Computed values

SevenNet-l3i5 (machine-learned potential) predicts that tetragonal PbCdF4 in P4/mmm (-1.5% uniaxial strain along [110]) has an average volume per atom of 15.7 Å³/atom.

PET-OMat-S (machine-learned potential) predicts that orthorhombic FePtPdNi in Pmmm (-1.5% biaxial strain in the (010) plane) has an average volume per atom of 13.3 Å³/atom.

PET-MAD-S 1.6 (machine-learned potential) predicts that trigonal NbVN2 in P3m1 (+1% uniaxial strain along [1-100]) has an average volume per atom of 11.8 Å³/atom.

PET-OMAD-S (machine-learned potential) gives trigonal TaMoN2 in P3m1 (-1% uniaxial strain along [0001]) an average volume per atom of 10.2 Å³/atom.

DFT (PBE) gives FeB-type TiSi in Pnma an average volume per atom of 15.0 Å³/atom.

DFT (PBE) gives PbSiGe2 in P-4m2 an average volume per atom of 27.0 Å³/atom.

r2SCAN meta-GGA gives tetragonal ordered Nb0.5Ta0.5C in P4/mmm an average volume per atom of 11.2 Å³/atom.

DFT (PBEsol) predicts that tetragonal La2Mn2O3Se2 in I4/mmm has an average volume per atom of 17.1 Å³/atom.

optB86b-vdW predicts that tetragonal NbZrO4 in P-4m2 has an average volume per atom of 10.9 Å³/atom.

SevenNet-l3i5+D3(BJ) (machine-learned potential) predicts that tetragonal Ba3HfTi2O9 in P4mm (-3.6% biaxial strain in the (001) plane) has an average volume per atom of 13.3 Å³/atom.

MACE-MPA-0 (machine-learned potential) gives trigonal Fe5Pd in P-3m1 (remark: not the ground state) an average volume per atom of 12.6 Å³/atom.

Experiment gives unstrained MnRuAs (P-62m) a volume of 14.76 Å³/atom (diffraction). LAK predicts that MnRuAs in P-62m (+1.5% biaxial strain in the (0001) plane) has an average volume per atom of 15.4 Å³/atom.

PET-MAD-S 1.6 (machine-learned potential) gives LuIn2Bi2As in P-6m2 an average volume per atom of 36.0 Å³/atom.

When unstrained MoN (P63mc) is measured, the volume is 10.01 Å³/atom (diffraction). SevenNet-l3i5 (machine-learned potential) gives NiAs-type MoN (+1.5% uniaxial strain along [0001]) an average volume per atom of 10.2 Å³/atom.

DFT (PBE) predicts that cubic ordered AlSb0.25As0.75 in P-43m (remark: doubtful) has an average volume per atom of 25.1 Å³/atom.

PET-OMAD-S (machine-learned potential) predicts that Sc2YInO6 in R3 (+1.5% biaxial strain in the (0001) plane) has an average volume per atom of 12.6 Å³/atom.

Experiment gives Co (P63/mmc) a volume of 11.08 Å³/atom (diffraction). DFT (PBE) predicts that alpha-Co has an average volume per atom of 10.8 Å³/atom.

optB88-vdW gives trigonal InGaNAs in P3m1 an average volume per atom of 20.1 Å³/atom.

DFT (PBEsol) predicts that orthorhombic NiIn3 in Immm has an average volume per atom of 20.5 Å³/atom.

optB88-vdW gives BaSrZr2S6 in P-6m2 an average volume per atom of 25.1 Å³/atom.

PBE+D3(BJ) predicts that WSeTe in P-6m2 (+3% biaxial strain in the (0001) plane) has an average volume per atom of 23.0 Å³/atom.

rigid-ion Morse (force field) predicts that orthorhombic CaMgO2 in Imma has an average volume per atom of 11.8 Å³/atom.

PET-MAD-S 1.6 (machine-learned potential) predicts that rhombohedral ordered In0.8Ga0.2Bi in R3m (+1.5% biaxial strain in the (0001) plane) has an average volume per atom of 38.0 Å³/atom.

Measurements on MnSO4 (Cmcm) find a volume of 12.09 Å³/atom (diffraction). PET-OMat-S+D3(BJ) (machine-learned potential) gives orthorhombic MnSO4 in Cmcm an average volume per atom of 12.2 Å³/atom.

SevenNet-l3i5+D3(BJ) (machine-learned potential) gives orthorhombic ordered Sc0.5In0.5N in Imma an average volume per atom of 12.0 Å³/atom.

DFT-LDA gives CuAu-ordered Ga0.5Al0.5As in P-4m2 (-1.5% biaxial strain in the (001) plane) an average volume per atom of 21.8 Å³/atom.

PET-OMat-S (machine-learned potential) gives PdCo7Si4 in Pmm2 an average volume per atom of 11.3 Å³/atom.

r2SCAN meta-GGA gives rhombohedral Ti2CSi in R-3m an average volume per atom of 13.0 Å³/atom.

SevenNet-0+D3(BJ) (machine-learned potential) gives triclinic Be2ZnCd3Te6 in P1 an average volume per atom of 28.6 Å³/atom.

DFT (PBEsol) predicts that GeSi2C2Sn in Cm (-1.5% biaxial strain in the (100) plane) has an average volume per atom of 14.8 Å³/atom.

rigid-ion Morse (force field) gives rhombohedral MgZnSn2O6 in R3 (+0.75% biaxial strain in the (0001) plane) an average volume per atom of 11.4 Å³/atom.

r2SCAN meta-GGA predicts that B20 CoSi in P213 (at 8 GPa) has an average volume per atom of 10.2 Å³/atom.